Calculated properties

Compound, Symmetry, Theory, Result, experimental value
cubic AlSb, "Pa-3, cubic", DFT (PBE), crystal density 4.50 g/cm^3; ΔE vs. competing phases 115 meV/atom; cohesive energy per atom 3.12 eV per atom; density of states at the Fermi level 0.00 per eV per atom, "AlSb (F-43m): density 4.26 g/cm³ (300 K); AlSb (zincblende, F-43m): cohesive energy 165 kcal/mol"
cubic ThCu3Ca4O12, "Im-3, cubic", r2SCAN meta-GGA, crystal density 4.94 g/cm^3; ΔE vs. competing phases 365 meV/atom; cohesive energy per atom 4.86 eV per atom, -
tetragonal Al2BaSe4, "I422, tetragonal", r2SCAN+rVV10, crystal density 4.22 g/cm^3; ΔE vs. competing phases 9 meV/atom; cohesive energy per atom 4.44 eV per atom, Al2BaSe4 (P4/nnc): density 4.18 g/cm³ (directly measured density)
monoclinic CdSe2O5, "C2/c, monoclinic", r2SCAN+rVV10, mean atomic volume 14.7 Å³ per atom, "volume 14.89 Å³/atom (298 K, diffraction)"
orthorhombic IrSe2Br, "Pnma, orthorhombic", r2SCAN+D4, crystal density 8.40 g/cm^3; ΔE vs. competing phases 147 meV/atom, -
cubic LaC2, "Pa-3, cubic", DFT (PBE), mean atomic volume 17.9 Å³ per atom, LaC2 (I4/mmm): volume 16.95 Å³/atom (diffraction)
tetragonal RhCo, "P4/mmm, tetragonal", r2SCAN meta-GGA, maximum local magnetic moment 2.25 Bohr magnetons; μ0M 1.39 T; magnitude of the spin polarisation P at the Fermi energy 54 %; magnetic energy difference ΔE = E_other − EFM (lowest-energy other order) 87 meV per magnetic atom, -
triclinic Mn2CoNiSe4, "P1, triclinic", r2SCAN meta-GGA, calculated minimum vertical gap between the valence and conduction bands 0.37 eV, -